r2SCAN+rVV10 run on SrGa2Te4 (space group I-4) finished: magnetization M = 0.00 μB/atom
r2SCAN+rVV10 run on Cd3SnAs2Te2 (space group Pmc21) finished: formation enthalpy = -0.29 eV/atom
PBE with ACBN0's U's run on ZnAl3TiN5 (space group P3m1) finished: ⟨U_p⟩ (ACBN0, most electronegative anion) = 6.3 eV
DFT-PBE run on ordered Ta0.5Nb0.5B (space group Pmc21) finished: magnetization M = 0.00 μB/atom
DFT-PBE run on Li3AlN2 (space group I-42d) finished: volumetric mass density = 2.34 g/cc, energy relative to competing phases = 45 meV/atom, atomisation energy per atom = 3.93 eV/atom [expt.: Li3AlN2 (cubic, Ia-3): density = 2.33 g/cm³ (experimental)]
r2SCAN+rVV10 run on KCuPdSe5 (space group P21/m) finished: magnetization M = 0.00 μB/atom
DFT-PBE run on LiBeF3 (space group C2221) finished: formation enthalpy = -3.13 eV/atom [expt.: LiBeF3 (phase not stated): formation enthalpy = -394.8 kcal/mol (298 K)]
DFT-HSE06 run on T2-MgAl2C2 finished: calculated E_gap = 2.50 eV
the RPA on the volume (on PBEsol's orbitals) run on LiGe2N3 (space group Cmc21) finished: RPA equilibrium volume = 11.07 Å3/atom
DFT-r2SCAN run on Rh5PtB2 (space group Pmn21) finished: magnetization M = 0.26 μB/atom
DFT-r2SCAN run on KOCN (space group Ima2) finished: formation enthalpy = -1.08 eV/atom
r2SCAN+D4 run on GeTe (space group P63/mmc) finished: magnetization M = 0.00 μB/atom
DFT-r2SCAN run on AlF3 (space group Cmmm) finished: volume per atom = 11.8 Å3/atom [expt.: AlF3 (R-3c): volume = 10.92 Å³/atom (diffraction)]
DFT-PBE run on Ca2CdP2 (space group Cmc21) finished: formation enthalpy = -0.94 eV/atom
DFT-HSE06 run on InClF2 (space group P42/mnm) finished: calculated E_gap = 4.34 eV
r2SCAN+rVV10 run on WO3 (space group P-62m) finished: calculated E_gap = 2.16 eV [expt.: WO3 (γ, monoclinic I): band gap = 2.6 eV (298 K)]
a learned potential, on a structure that the potential relaxed and DFT didn't run on Rb2Tl2Al3F13 (space group C2/m) finished: volume of the MLFF-optimized structure without DFT optimization = 15.02 Å3/atom, ΔEf with both energy and relaxation from an ML potential instead of DFT = -3.339 eV/atom, MLIP energy above competing phases (MLIP-relaxed structure, no DFT relaxation) = 24 meV/atom
r2SCAN+U+rVV10 run on SrFeScO4 (space group P-1) finished: formation enthalpy = -2.90 eV/atom
DFT-r2SCAN run on GdFeB4 (space group Cmmm) finished: volumetric mass density = 7.27 g/cc, energy relative to competing phases = -2 meV/atom, atomisation energy per atom = 6.12 eV/atom, electronic DOS g(EF) = 0.18 per eV per atom
DFT-r2SCAN run on Na3Sc3C2Cl4 (space group P-3m1) finished: formation enthalpy = -1.58 eV/atom
DFT-r2SCAN run on Na2CoFe2O5 (space group Cc) finished: volumetric mass density = 3.81 g/cc, energy relative to competing phases = 46 meV/atom, atomisation energy per atom = 4.67 eV/atom
DFT-r2SCAN run on ScCoSb (space group Pnma) finished: volume per atom = 18.0 Å3/atom
DFT-r2SCAN run on Ba3InTe4I (space group I4/mcm) finished: formation enthalpy = -1.63 eV/atom
PBEsol+DMFT at 600 K, paramagnetic run on MoOCl2 (space group C2/m), double counting: following, kelvin: 600 finished: PM-state E_gap (DMFT) = 0.0 eV, DMFT mass renormalization = 1.3, DMFT Sommerfeld coefficient Cel/T per formula unit = 5.2 mJ/(mol K²), largest PM-state long-lived site magnetic moment along one axis calculated with DMFT = 0.2 Bohr magnetons, largest instantaneous local magnetic moment along one axis from DMFT = 1.70 Bohr magnetons